Calculated properties

Task: estimate the DFT-PBEsol result for Cr<sub>2</sub>MoNb<sub>2</sub>Ta [Cmmm, #65] ((010) in-plane biaxial strain of -1.2%) (remark: without LO-TO splitting).
Answer: highest Γ-point phonon frequency 272 1/cm

Task: estimate the PET-OMat-S+D3(BJ) (machine-learned potential) result for monoclinic Ag<sub>2</sub>CO<sub>3</sub> ((010) in-plane biaxial strain of +1.5%).
Answer: lowest Γ-point phonon frequency excluding acoustic modes (imaginary reported as negative) 14.31 1/cm

Q: What does DFT-PBEsol give for BaSrCaWO6 [I-4] (remark: doubtful)?
A: The directional harmonic mean hole mass ⟨1/m<sub>h</sub>*⟩⁻¹ is 4.237 m_0.

Q: What does HSE06+D3(BJ) give for Te<sub>6</sub>TiZr<sub>2</sub> [P-3m1, #164] (remark: without LO-TO splitting)?
A: The highest Γ-point phonon frequency is 292 1/cm.

In the lab, unstrained C2Sr (I4/mmm) shows a volume of 19.09 Å³/atom (diffraction).
Task: estimate the vdW-DF-cx result for tetragonal C<sub>2</sub>Sr [I4/mmm, #139] ((110) in-plane biaxial strain of -1.2%).
Answer: volume per atom 18.4 Å^3/atom

Task: estimate the DFT-HSE06 result for AlBN<sub>2</sub> [P-4m2, #115] (applied [100]–[001] shear of +2.25%).
Answer: calculated minimum direct band gap 4.440 eV

In the lab, unstrained S2Sn (P-3m1) shows a highest zone-centre phonon of 339 cm⁻¹ (single crystal, room-temperature far-infrared reflectivity).
Task: estimate the rVV10 result for 2H-S<sub>2</sub>Sn [P-3m1, #164] ((10-10) in-plane biaxial strain of -0.8%) (remark: without LO-TO splitting).
Answer: highest Γ-point phonon frequency 315 1/cm

Q: What does DFT-PBEsol give for La2PAs [R-3m]?
A: The a-axis lattice constant is 4.272 Å, the c lattice constant is 20.94 Å, the theoretical density is 5.775 g cm⁻³ and the average nearest-neighbour interatomic distance is 3.010 Å.

Q: What does DFT-HSE06 give for La2Ba2S3OCl2 [Pm]?
A: The volume per atom is 33.6 Å^3/atom.

Task: estimate the SCAN+rVV10 result for AlBaGaSn<sub>2</sub> [I-4m2, #119] (fixed BaMgGaSn<sub>2</sub> cell).
Answer: near-Fermi-level density of states (DOS, window half-width ≈ 0.2 eV) 0.348 states/eV per atom

Task: estimate the DFT (LDA) result for IrNi<sub>3</sub>Ta<sub>2</sub> [R-3m, #166].
Answer: volume per atom 13.0 Å^3/atom

Task: estimate the r2SCAN+rVV10 result for BiGe<sub>2</sub>S<sub>5</sub>Sb [R3m, #160].
Answer: volume per atom 23.4 Å^3/atom

Q: What does DFT-r2SCAN give for Y3Sc5O4 [C2]?
A: The lowest Γ-point phonon frequency excluding acoustic modes (imaginary reported as negative) is 68.06 1/cm.

Q: What does DFT-PBEsol give for AgAuZr [I4mm, #107]?
A: The lowest Γ-point phonon frequency excluding acoustic modes (imaginary reported as negative) is 115.2 1/cm.

Q: What does DFT (LDA) give for AgHfMoTi [P4mm, #99]?
A: The near-Fermi-level density of states (DOS, window half-width ≈ 0.2 eV) is 0.836 states/eV per atom and the Fermi-surface average of v<sub>F</sub> is 3.633 10⁵ m/s.

Experimentally, AgSbO3 (Fd-3m) has a volume of 13.44 Å³/atom (298 K, diffraction).
Task: estimate the SevenNet-0 (machine-learned potential) result for AgSbO3 [C2/m].
Answer: volume per atom 15.0 Å^3/atom

Q: What does DFT (LDA) give for Ca<sub>4</sub>Po<sub>3</sub>Te [Pm-3m, #221]?
A: The bulk modulus is 41 GPa.

Q: What does DFT-PBEsol give for MoSi<sub>8</sub>VW<sub>2</sub> [P4/mmm, #123]?
A: The formation energy per atom is -0.51 eV atom⁻¹.

Q: What does DFT-r2SCAN give for NiCu2 [C2/m]?
A: The lowest Γ-point phonon frequency excluding acoustic modes (imaginary reported as negative) is 156.1 1/cm.

Q: What does r2SCAN+rVV10+SOC give for AlCuLa [P-62m, #189]?
A: The volume per atom is 21.0 Å^3/atom.

Task: estimate the r2SCAN+D3(BJ)-ATM result for GeHf<sub>2</sub>SiZr<sub>2</sub> [C2, #5].
Answer: near-Fermi-level density of states (DOS, window half-width ≈ 0.4 eV) 0.463 states/eV per atom and ΔE<sub>mix</sub> vs. I422 Hf<sub>4</sub>GeSi and I422 Zr<sub>4</sub>GeSi 3.282 meV atom⁻¹

Task: estimate the TM result for Cs<sub>2</sub>O<sub>8</sub>PbSe<sub>2</sub> [R-3m, #166].
Answer: volume per atom 17.5 Å^3/atom

Q: What does DFT-HSE06 give for Au2Ag2In [C2/m]?
A: The volume per atom is 18.3 Å^3/atom.

Q: What does r2SCAN+SOC give for YRuSi [P-6m2]?
A: The formation energy per atom is -0.70 eV atom⁻¹.